Ag3BiO4 (Amm2, orthorhombic) was studied in HISS+SOC (remark: doubtful: it includes the strain energy of another functional's geometry), where its energy relative to the I-42m ordering equals 104.7 meV atom⁻¹.

C7H5FO2 (P2_1, monoclinic) was studied in rVV10, where its cell volume per atom equals 9.6 Å3/atom.

Ba2ZrSnO6 (P4/mmm) was studied in GW (G0W0@PBEsol), where its theoretical minimum direct band gap equals 5.338 eV. When BaZr0.5Sn0.5O3 (alloy, Pm-3m) is measured, the band gap is 4.2 eV (UV-vis diffuse reflectance at room temperature).

Cu3S2Se (R3m, rhombohedral) was studied in DFT (LDA), where its formation energy from the elements equals -0.22 eV/atom.

Within SCAN, MgAl2Se4 (Ima2, orthorhombic) (C2 order) (remark: doubtful: it includes the strain energy of another functional's geometry) is found to have a formation energy from the elements of -1.09 eV/atom.

Within PBEsol+SOC, ScTiPd6 (P4/mmm) (+2% biaxial strain in the (001) plane) (remark: doubtful) is found to have a density of states N(E) averaged over approximately EF ± 0.2 eV of 0.476 states/eV per atom.

Within DD-r²SCANH, CdSnO3 (R-3c, rhombohedral) (-1% biaxial strain in the (0001) plane) is found to have a theoretical E_gap of 3.24 eV. When unstrained CdSnO3 (Pnma) is measured, the band gap is 3.0 eV (powder).

ZrTe5 (Cmcm) (+1.5% uniaxial strain along [001], other dimensions held) was studied in DFT (LDA), where its strain energy per atom equals 1.604 meV atom⁻¹ and its stress along the uniaxial loading direction (positive for tension) equals 0.989 GPa.

PdPtFeTe6 (P312) was studied in DFT-HSE06 (remark: doubtful: it includes the strain energy of another functional's geometry), where its formation energy from the elements equals -0.24 eV/atom.

Within BEEF-vdW, YPd5Al2 (I4/mmm, tetragonal) (at 10 GPa) is found to have a density of states N(E) averaged over approximately EF ± 0.2 eV of 0.275 states/eV per atom.

Pt4PdFe7 (P-1, triclinic) was studied in EAM (force field), where its GH equals 45.42 GPa, its Hill-averaged Young's modulus equals 126.2 GPa, its Poisson's ratio (Hill) equals 0.389, its vL (polycrystal) equals 4.200 km/s, its transverse sound velocity vt of the polycrystalline aggregate equals 1.788 km/s and its Debye temperature (elastic) equals 259.7 K.

RuGe4 (P3_121, trigonal) was studied in DFT-HSE06, where its cell volume per atom equals 17.2 Å3/atom.

C12H9NOS2 (P2_1/c, monoclinic) was studied in DFT-r2SCAN (remark: doubtful), where its electron effective mass m* equals 4.23 m₀.

Mn3Cu2Zn3 (Immm) was studied in SevenNet-l3i5 (machine-learned potential) (remark: without LO-TO splitting), where its top zone-centre optical mode equals 265 cm⁻¹.

InAl5P5Sb (Cm, monoclinic) was studied in GFN1-xTB (tight binding) (remark: without LO-TO splitting), where its top zone-centre optical mode equals 440 cm⁻¹.

Within BEEF-vdW, LaY3Zn3Ga (R-3m) (R-3m order with 50% unlike pairs) (remark: doubtful: it includes the strain energy of another functional's geometry) is found to have a relative energy vs. the R3m ordering with 50% heteroatomic pairs of -4.650 meV atom⁻¹.